r²SCAN gives Bi$_2$TlO$_4$F (C2/m, No. 12) a density of 9.979 g/cm³, a mean distance to the nearest neighbour of 2.309 Å, a lattice constant a of 10.82 Å, a lattice constant b of 3.492 Å, a lattice constant c of 6.796 Å and a β of the conventional cell of 113.9 °.
TM gives MoRu$_2$Co (P4/mmm, No. 123) an energy of formation of 0.02 eV/atom.
HSE predicts that Na₂TlPSe₄ (I4̄2m) (at 6 GPa) has a volume of 23.7 Å³/atom.
r2SCAN+rVV10 gives K2FeGeTe4 (I-42m) an energy of formation of -0.57 eV/atom.
GGA-PBEsol predicts that K$_2$PtSeS (C2/c, No. 15) has a volume of 25.1 Å³/atom.
DFT-LDA gives V$_6$RhGa (Pm-3, No. 200) a calculated band gap of 0.00 eV.
HSE gives CoGe (cobalt monogermanide) (P6/mmm, No. 191) a calculated band gap of 0.00 eV. In experiments on CoGe (P213), the band gap is 0 eV (metallic, no gap).
HISS predicts that HfS (P63/mmc) (on the lattice of TiS) has a density of states within about 0.2 eV of the Fermi level of 0.278 states/eV per atom and a mean Fermi velocity of 5.337 10⁵ m/s.
MACE-MPA-0 (machine-learned potential) gives CoGa$_2$ (P4/mmm, No. 123) a lowest optical phonon at the zone centre (negative if imaginary) of 110.8 cm⁻¹.
PET-OMat-S (machine-learned potential) predicts that Y$_4$GePTe$_2$ (P2/m, No. 10) has a volume of 26.8 Å³/atom.
r²SCAN predicts that Sc$_2$TeSe$_3$ (P1, No. 1) has a lowest optical phonon at the zone centre (negative if imaginary) of 53.23 cm⁻¹.
optB88-vdW predicts that La4N3 (Pm-3m) has an energy of formation of -1.33 eV/atom.